ZrMoN2 (space group P-3m1) by MACE-MPA-0 (machine-learned potential) (remark: without LO-TO splitting) => highest phonon wavenumber at q = 0 (without LO–TO splitting) 478 cm-1
AlGaNP (space group P3m1), sheared by +4.5% between the [11-20] and [1-100] axes by PBE+D3(BJ) => computed VBM–CBM gap 0.00 eV
ZnMgSiO4 (space group I212121) by HSE06@PBE => computed VBM–CBM gap 5.31 eV
SiC (space group Imm2) by DFT (PBE) => maximum first-shell bond length around carbon 1.639 Å
Na2KAlF6 (space group Fm-3m) by SevenNet-l3i5 (machine-learned potential) => cell volume per atom 15.6 A^3/atom
Mo2W (space group Fmmm), +2% axial strain along [010] at fixed cross-section by EAM (force field) => total energy per atom referenced to zero strain 8.745 meV per atom, uniaxial stress σ (positive in tension) 8.722 GPa
SrO2 (space group I4/mmm) by DFT (PBE) => lowest zone-center optical phonon frequency (negative if imaginary) -37.47 cm-1
Sn2Ag (space group I4/mmm) by PET-MAD-S 1.6 (machine-learned potential) => formation energy 0.14 eV per atom
Sn2TiS3Se3 (space group P3m1), -2.4% (0001) biaxial strain by DFT (r2SCAN) => DOS within ~0.2 eV of E_F 0.077 states/eV per atom
β-InI3, -1.5% (001) biaxial strain by HSE06@PBE => computed E_g (direct) 3.005 eV
AlNi2Sb (space group P4mm) by MACE-MPA-0 (machine-learned potential) => stiffness matrix element C44 3.48 GPa, polycrystalline Poisson's ratio ν (Hill average) 0.433
MgHgF4 (space group Cmmm), +1.6% biaxial strain in the (100) plane, other dimensions held by DFT (PBE) => ⟨d_NN⟩ 2.099 Å, shortest center-to-vertex distance in the Mg coordination polyhedron 2.022 Å, maximum first-shell bond length around magnesium 2.097 Å
Co8NbTi3 (space group R3m), -1.5% (11-20) biaxial strain by DFT (PBEsol) => a 4.618 Å, c 22.47 Å, calculated density 8.391 g cm⁻³, ε_⊥ (normal to the (11-20) plane) 1.112 %
NbTaC (space group P2/m), +1% (001) biaxial strain by WC => computed VBM–CBM gap 0.00 eV
Ni5CoFeMn (space group Pmmm) by DFT (PBE) => DOS within ~0.2 eV of E_F 0.740 states/eV per atom, spin polarization near E_F -24.18 %, largest local spin magnetic moment μ_spin 2.999 μ_B
CoMgO2 (space group P3m1) by PET-OMat-S (machine-learned potential) (remark: not the ground state; without LO-TO splitting) => highest phonon wavenumber at q = 0 (without LO–TO splitting) 512 cm-1
SrTi2B2O7 (space group R32) by DFT (r2SCAN) => net spin moment 0.17 μB/atom
SnZrBa2O6 (space group P4/mmm) by rigid-ion Morse (force field) (remark: without LO-TO splitting) => highest phonon wavenumber at q = 0 (without LO–TO splitting) 846 cm-1
cubic perovskite SnPbO3 by DFT (PBEsol) => cell volume per atom 13.5 A^3/atom; vs experiment: SnPbO3 (Fd-3m): volume 15.39 Å³/atom (diffraction)
CdTeMoO6 (space group P-421m), -3% (001) biaxial strain by rev-vdW-DF2 => total energy per atom referenced to zero strain 15.38 meV per atom, half-trace of the in-plane stress tensor (compression negative) -5.821 GPa
zinc blende SnC (space group F-43m) by DFT (PBEsol) => computed VBM–CBM gap 0.81 eV
ReSeTe, isolated sheet, cell parameters taken from WSeTe by DFT (PBEsol) (remark: without LO-TO splitting) => highest phonon wavenumber at q = 0 (without LO–TO splitting) 262 cm-1
HfS2, isolated sheet, uniaxial ΔL/L_0 = +3% along the in-plane direction orthogonal to a shortest lattice vector by r2SCAN+rVV10 => electron affinity (EA) 5.03 eV
TiZrPb2O6 (space group Amm2), uniaxial strain ε = +2% along [100] by SevenNet-l3i5 (machine-learned potential) => cell volume per atom 14.4 A^3/atom